We ran HSEsol on a Pb substitutional on Si (4-fold site) in orthorhombic La$_2$Pt$_4$AlSi$_3$ (C222, #21) (1 in 9) and found that its average DOS within approximately ±0.4 eV of the Fermi level is 0.393 states/eV per atom.
We ran PBEsol on PtPd3 (I4/mmm) and found that its average DOS within approximately ±0.2 eV of the Fermi level is 2.027 states/eV per atom and its mean Fermi speed is 2.698 10⁵ m/s.
When undoped SrGa2Te4 (I4/mcm) is measured, the band gap is 0.93 eV (powder, 295 K, diffuse reflectance). We ran revPBE0 on a Ba substitutional on Sr in orthorhombic SrGa$_2$Te$_4$ (Cccm, #66) (1 in 4) and found that its calculated max. energy gap near E$_F$ is 1.979 eV and its calculated ε(lowest unoccupied) − ε(highest occupied) is 1.979 eV.
We ran r2SCAN on monoclinic SrGeN$_2$ (001) (P2$_1$/c, #14) (5.2 Å film) and found that its specific surface energy is 1.26 J m-2.
We ran LDA (VWN) on monoclinic MgCu$_5$ (110) (C2/m, #12) (10.0 Å film) (remark: doubtful: it includes the strain energy of another functional's geometry) and found that its specific surface energy is 1.80 J m-2.
We ran r2SCAN on orthorhombic Ga$_2$AlN$_2$As (100) (Imm2, #44) (6.8 Å film) and found that its electron work function is 4.10 eV.
When tetragonal Fe$_2$PtNi (100) (I-4m2, #119) (3.7 Å film) is calculated with vdW-DF2, the magnetization M is 1.79 Bohr magnetons per atom.
When a sheet of monoclinic Mo$_3$S$_2$Se$_3$Te (Cm, #8) (2 layers) is calculated with SG4 (remark: doubtful), the ionization potential (IP) is 4.17 eV.
We ran PBEsol on a neutral Ga vacancy (site 2 of 2) in In2GaN3 (R3) (24-atom cell) (remark: doubtful: the moment doesn't fit the electron count, so bands are partly filled on this k-mesh) and found that its total magnetic moment per cell is 2.75 μB and its maximum site-projected spin moment is 0.556 μB.
When a Zn substitutional on B in orthorhombic InAl$_2$BP$_4$ (Amm2, #38) (1 in 4) is calculated with PET-MAD-S 1.6 (machine-learned potential), the energy of substitution is -1.76 eV.
When the (10-11) surface of U2PN2 (P-3m1) (5.8 Å film) is calculated with PBEsol (remark: doubtful), the maximum site-projected spin moment is 1.222 μB.
When tetragonal ZnAl$_2$Se$_4$ (zinc aluminum selenide) (P-42m, #111) is calculated with r2SCAN, the unit cell dimension a is 5.450 Å and the c-axis lattice parameter is 5.639 Å.